Computed values

## Ta₂F (#12)
DFT (r2SCAN) results
⟨d⟩ from the F site to its 12 NNs: 2.963 Å

## cubic perovskite SrNbO₃
DFT (r2SCAN) results
density of states N(E) averaged over approximately E_F ± 0.2 eV: 0.241 states/eV per atom
Voigt–Reuss–Hill shear modulus: 88.65 GPa
Hill Young's modulus E_H: 230.1 GPa
single-crystal elastic constant C11: 369.0 GPa
single-crystal elastic constant C12: 100.3 GPa
single-crystal elastic constant C44: 66.72 GPa

## fluorite-type nickel disilicide
DFT (PBEsol) results
remark: without LO-TO splitting
highest-frequency Γ mode without LO–TO splitting: 330 cm⁻¹

## Cd3Zn3STe5 (P3m1)
PET-OMat-S+D3(BJ) (machine-learned potential) results
remark: without LO-TO splitting
highest-frequency Γ mode without LO–TO splitting: 277 cm⁻¹

## Ag₃IBr₂ (#164)
RPBE results
single-crystal elastic constant C13: 23.96 GPa
single-crystal elastic constant C33: 33.27 GPa
single-crystal elastic constant C44: 8.33 GPa

## strontium magnesium tungstate (#87), uniaxial [001] strain of -0.5%
DFT (PBE) results
remark: doubtful
effective mass of electrons: 1.24 m_e

## SnSi5Ge6 (C2)
GFN1-xTB (tight binding) results
average volume per atom: 23.7 Å³ per atom

## AlN, sheet
DFT (PBE) results
electron affinity χ: 2.42 eV

## AlBNP (Cm), +1% uniaxial strain along [001], other dimensions held
revPBE results
computed band-gap energy: 0.00 eV

## KNaH₂S₂ (#6), -0.5% (001) biaxial strain
DFT (PBE) results
remark: without LO-TO splitting
highest-frequency Γ mode without LO–TO splitting: 2570 cm⁻¹

## rock-salt EuS (Fm-3m), +0.8% uniaxial strain along [111]
TPSS results
computed band-gap energy: 0.00 eV
experimental value: unstrained EuS (rock-salt, Fm-3m): optical gap 1.65 eV (300 K)

## YAu₃ (#221)
DFT (PBEsol) results
average volume per atom: 19.5 Å³ per atom

## NaCl-type cesium bromide, -4.5% biaxial strain parallel to (001), zero out-of-plane strain
PBEsol+D3(BJ) results
remark: without LO-TO splitting
highest-frequency Γ mode without LO–TO splitting: 120 cm⁻¹
experimental value: unstrained CsBr (Pm-3m): highest zone-centre phonon 76.39 cm⁻¹ (measured phonon dispersion)

## Ba4Cu2O3Se3 (Cm), on the lattice of Ba4Cu2O3S3
HSEsol results
computed smallest valence-to-conduction band gap at the same k-point: 0.972 eV

## palladium thiophosphate (#164), -1.5% biaxial strain parallel to (0001), zero out-of-plane strain
PBE0@PBE results
computed smallest valence-to-conduction band gap at the same k-point: 3.433 eV

## TaNbO₅ (#31)
DFT (r2SCAN) results
remark: doubtful: it includes the strain energy of another functional's geometry
formation energy: -3.02 eV per atom

## TiWRu₂ (#123), -1.5% (001) biaxial strain
DFT (PBE) results
remark: doubtful
strain energy: 7.721 meV atom⁻¹

## Pb₂ZnSeTe₂ (#156)
PET-OMat-S (machine-learned potential) results
formation energy: -0.36 eV per atom

## copper indium diselenide (#156)
DFT (r2SCAN) results
computed band-gap energy: 0.00 eV
experimental value: CuInSe2 (chalcopyrite, I-42d): band gap 1.02 eV (300 K)

## ScTlSe₂ (#166), uniaxial [0001] strain of -3.6%
DFT (PBE) results
average volume per atom: 26.4 Å³ per atom

## ytterbium (#229)
r2SCAN+D3(BJ) results
average volume per atom: 36.9 Å³ per atom
experimental value: Yb (Fm-3m): volume 41.28 Å³/atom (diffraction)

## GeSi₃O₈ (#47), +2.25% shear, axes [001] and [100]
SevenNet-l3i5 (machine-learned potential) results
remark: without LO-TO splitting
highest-frequency Γ mode without LO–TO splitting: 902 cm⁻¹

## GeSi₅N₈ (#82), -0.8% (001) biaxial strain
DFT-LDA results
effective mass of electrons: 0.61 m_e

## GdRuGa₃ (#221)
PBE+U results
average volume per atom: 18.1 Å³ per atom

## Sc₄In₂AlN₇ (#160), uniaxial [0001] strain of +0.75%
DFT (PBE) results
lattice constant a: 3.199 Å
unit-cell edge length c: 54.93 Å
ρ: 5.470 g cm⁻³
average nearest-neighbor distance: 2.239 Å
shortest Al–neighbor distance in the first coordination shell: 2.152 Å
maximum distance from Al to its first-shell neighbors: 2.171 Å

## Y₃NbO₇ (#65), at 5 gigapascals
GLLB-SC results
computed band-gap energy: 4.93 eV

## Mo₃ReS₈ (#187), uniaxial [1-100] strain of -3%
GFN1-xTB (tight binding) results
remark: doubtful: it relaxed to a cell whose proportions differ from the given one's by over 8%
computed band-gap energy: 0.00 eV

## CoNi₃Si₄ (#6)
DFT (PBE) results
average volume per atom: 12.2 Å³ per atom

## MgAgP (Pnma)
MACE-MPA-0 (machine-learned potential) results
average volume per atom: 17.7 Å³ per atom

## copper (#225), at 4 gigapascals
PET-OMat-S (machine-learned potential) results
average volume per atom: 11.5 Å³ per atom
experimental value: Cu (Fm-3m) at ambient pressure: volume 11.83 Å³/atom (diffraction)

## SnGeO₄ (#119), uniaxial [001] strain of +1.2%
GW (G0W0 from PBE) results
computed smallest valence-to-conduction band gap at the same k-point: 2.986 eV

## HfZr₃O₈ (#111), -3% (110) biaxial strain
r2SCAN+D3(BJ) results
remark: without LO-TO splitting
highest-frequency Γ mode without LO–TO splitting: 742 cm⁻¹